Calculated properties

PbVO5SeF (space group No. 61), r²SCAN-relaxed geometry | LC-ωPBE | theoretical lowest direct bandgap 9.30 eV
beta-gallium(III) selenide (space group No. 9) | HSE06+D3 | theoretical lowest direct bandgap 2.19 eV; vs experiment: band gap 2.28 eV (optical absorption edge)
tetraindium tritelluride (space group No. 58) | B3LYP (remark: it relaxed far from the starting structure) | theoretical lowest direct bandgap 1.12 eV; vs experiment: band gap 0.48 eV (In4Se3 type, orthorhombic, direct)
zinc silicate (space group No. 148) | rev-vdW-DF2 | theoretical lowest direct bandgap 2.80 eV; vs experiment: band gap 5.4 eV (willemite)
NaV2O4 (space group C2/c) | hybrid DFT (HSE06) | theoretical lowest direct bandgap 1.43 eV
indium phosphide, structure relaxed with r2SCAN+rVV10 | LC-ωPBE | theoretical lowest direct bandgap 5.90 eV; vs experiment: band gap 1.3 eV (sphalerite)
Ba4Ge3S9Cl2 (space group No. 173), structure relaxed with r2SCAN+rVV10 | r2SCANh | theoretical lowest direct bandgap 3.78 eV; vs experiment: band gap 2.91 eV (hexagonal)
rock salt sodium fluoride (space group No. 225), r²SCAN-relaxed geometry | QSGW | theoretical lowest direct bandgap 14.29 eV; vs experiment: band gap 11.6 eV (NaCl structure)
scandium aluminate perovskite | revTPSS | theoretical lowest direct bandgap 4.99 eV
BiCsGeS4 (space group No. 14) | hybrid DFT (HSE06) | theoretical lowest direct bandgap 3.05 eV
thallium tetrathiophosphate (space group No. 62) | hybrid DFT (HSE06) | theoretical lowest direct bandgap 3.09 eV; vs experiment: band gap 2.0 eV (from S K emission and absorption edges, error 0.2 eV, X-ray emission and absorption)
orthorhombic europium(III) fluoride | r2SCANh | theoretical lowest direct bandgap 3.21 eV